Computed values

Crystal  Symmetry  Method  Mean atomic volume [Å^3/atom]  experimental value
BiSb3Se2Te2S2  Cm  PBE+D4  28.3  -
zinc-blende GaAs  -  SCAN  22.7  volume 22.59 Å³/atom (diffraction)
PtCu2  P21/m  DFT (PBEsol)  12.8  -
SbSeI  Pnma  PET-MAD-S 1.6+D3(BJ) (machine-learned potential)  31.9  volume 31.15 Å³/atom (diffraction)
ordered K0.8Na0.2Cl  I4/m  MACE-MPA-0 (machine-learned potential)  30.9  -
L10 NiPt  P4/mmm  r²SCAN+rVV10  13.0  -
Ru2Si  Pnma  MACE-MPA-0 (machine-learned potential)  13.1  -
Mg5Zn3S6SeTe  Cm  SCAN  22.9  -
Ge2BiSb3Te8  Cm  rev-vdW-DF2  31.5  -
ordered Ta0.5Nb0.5N  P-6m2  SevenNet-0 (machine-learned potential)  11.0  -
Pt6NiPdSi8  Cm  PET-OMat-S (machine-learned potential)  14.9  -
CuGaSeTe  Cc  MACE-MPA-0 (machine-learned potential)  25.4  -
ordered W0.5Mo0.5  Amm2  DFT (PBEsol)  15.5  -
YSc4In3N8  Pm  SevenNet-l3i5 (machine-learned potential)  12.5  -
SnSiO4  Pmmm  SevenNet-0 (machine-learned potential)  10.4  -
phenacite-type Ge3N4  -  PET-OMAD-S+D3(BJ) (machine-learned potential)  12.2  -
Ba4SrAl9  R3m  DFT (PBE)  27.5  -
ZnHgSTe  P3m1  MACE-MPA-0 (machine-learned potential)  28.4  -
Zr3Si3N8  R3  DFT (PBEsol)  11.7  -
SrHfTaNbO8  Cm  DFT (PBEsol)  13.8  -
YAg2  I4/mmm  DFT (LDA)  19.8  -
Ca3SiO  Imma  SevenNet-0 (machine-learned potential)  21.1  Ca3SiO (Pnma): volume 20.98 Å³/atom (diffraction)
Hf3SSe5  Cm  PET-OMAD-S+D3(BJ) (machine-learned potential)  22.2  -
L10 AuCu  P4/mmm  PET-MAD-S 1.6 (machine-learned potential)  14.6  volume 14.39 Å³/atom (diffraction)